{"compound": "Cr4O8H3", "space_group": "Pm", "method": "r2SCAN+U", "E_form [eV per atom]": -1.9}
{"compound": "N3SO2F", "space_group": "Cc", "method": "r2SCAN+D4", "cell volume per atom [Å^3/atom]": 14}
{"compound": "UCr2O6", "space_group": "P-31m", "method": "r2SCAN+U", "E_form [eV per atom]": -2.8}
{"compound": "PtTlRbO2", "space_group": "Imm2", "method": "HSE06", "E_form [eV per atom]": -0.7}
{"compound": "Mo2V2O11", "space_group": "P-1", "method": "r2SCAN+rVV10", "magnetization M [μB/atom]": 0.0}
{"compound": "Ga3Ni4Ge", "space_group": "R3", "method": "PBE", "crystallographic density Dx [g/cm³]": 8.39, "cohesive energy [eV per atom]": 4.20, "density of states at the Fermi level [per eV per atom]": 0.26}
{"compound": "Mn3TeCl4", "space_group": "R-3m", "method": "r2SCAN+U+rVV10", "remark": "the magnetic order is undecided", "magnetization M [μB/atom]": 0.6}
{"compound": "scandium chloride", "space_group": "R-3", "lab value": "volume 26.11 Å³/atom (293 K, diffraction)", "method": "r2SCAN+rVV10", "cell volume per atom [Å^3/atom]": 26}
{"compound": "CrBeO3H", "space_group": "P-3m1", "method": "r2SCAN+rVV10", "maximum local magnetic moment [μ_B]": 2.35, "magnetization [T]": 0.00, "energy of the lowest non-ferromagnetic order relative to the ferromagnetic state [meV per magnetic atom]": -82}
{"compound": "cesium hexafluorozirconate", "space_group": "P6_3mc", "method": "r2SCAN", "ε_elec from r2SCAN": 2.18}
{"compound": "MnCa2SrN3", "space_group": "P2_1/m", "method": "r2SCAN", "maximum local magnetic moment [μ_B]": 1.37, "magnetization [T]": 0.20, "modulus of the electron spin polarization P(EF) [%]": 100, "energy of the lowest non-ferromagnetic order relative to the ferromagnetic state [meV per magnetic atom]": 14}
{"compound": "Cs2H17", "space_group": "P3", "method": "r2SCAN", "magnetization M [μB/atom]": 0.0}
{"compound": "V2MnO7", "space_group": "P2_1/c", "system": "element: Li", "method": "r2SCAN+U", "V_avg for Li intercalation [V]": 3.51, "specific capacity Q at full Li insertion [mAh/g]": 190}
{"compound": "NiFeCrO4", "space_group": "Imma", "method": "r2SCAN", "E_form [eV per atom]": -1.9}
{"compound": "LuLaOSe2", "space_group": "P2_1/m", "method": "r2SCAN+rVV10", "cell volume per atom [Å^3/atom]": 24}
{"compound": "LiBPO4F", "space_group": "Cc", "method": "r2SCAN", "E_form [eV per atom]": -2.6}
{"compound": "NaCaSbO4", "space_group": "P2/c", "method": "r2SCAN", "cell volume per atom [Å^3/atom]": 16}
{"compound": "InLi3F6", "space_group": "R3", "method": "PBE", "crystallographic density Dx [g/cm³]": 3.69, "E_hull (compound itself excluded from the hull) [meV per atom]": 12, "cohesive energy [eV per atom]": 4.17}
{"compound": "CdSi2As2", "space_group": "I4_1/amd", "method": "r2SCAN", "E_form [eV per atom]": -0.1}
{"compound": "chromium(III) sulfide", "space_group": "Fddd", "method": "r2SCAN", "cell volume per atom [Å^3/atom]": 18}
{"compound": "Ni2MgLuP2", "space_group": "P6_3/mmc", "method": "r2SCAN", "shear modulus μ [GPa]": 65, "Young modulus [GPa]": 165}
{"compound": "Bi2CdBa", "space_group": "I4/mmm", "method": "r2SCAN+rVV10", "cell volume per atom [Å^3/atom]": 33}
{"compound": "AlBe2CuSe4", "space_group": "I-4", "method": "r2SCAN", "crystallographic density Dx [g/cm³]": 4.57, "cohesive energy [eV per atom]": 3.98}
{"compound": "BaPb(CO3)2", "space_group": "Pmn21", "method": "r2SCAN", "magnetization M [μB/atom]": 0.0}
{"compound": "scandium oxyiodide", "space_group": "C2/m", "method": "HSE06", "calculated minimum direct energy gap [eV]": 3.31}
{"compound": "cesium bromate", "space_group": "R3m", "method": "r2SCAN0", "calculated E_gap [eV]": 6.8}
{"compound": "RbOH·2H2O", "space_group": "P4mm", "system": "compare: elements", "lab value": "RbOH(H2O)2 (phase not stated): formation enthalpy -250.8 kcal/mol, or -1.208 eV/atom (298 K)", "method": "PBEsol", "volume calculated with the PBEsol functional [Å^3/atom]": 9.79, "E_f (PBEsol) [eV per atom]": -1.244}
{"compound": "BaMg2Mo3O12", "space_group": "R-3c", "method": "HSE06, on the structure from r2SCAN+U, of the electrons alone, at long wavelengths", "HSE06 refractive index": 1.657, "HSE06 birefringence": 0.025}
{"compound": "SnHg2F6", "space_group": "R-3", "method": "HSE06", "calculated minimum direct energy gap [eV]": 4.38, "crystallographic density Dx [g/cm³]": 6.08, "E_hull (compound itself excluded from the hull) [meV per atom]": -13}
{"compound": "GeH3AsO6", "space_group": "P1", "method": "r2SCAN+rVV10", "cell volume per atom [Å^3/atom]": 9}
{"compound": "hexagonal elpasolite Cs2NaAlF6", "space_group": "R-3m", "method": "r2SCAN", "magnetization M [μB/atom]": 0.0}
{"compound": "ZnCuNd2", "space_group": "Pm-3m", "method": "r2SCAN", "cell volume per atom [Å^3/atom]": 24}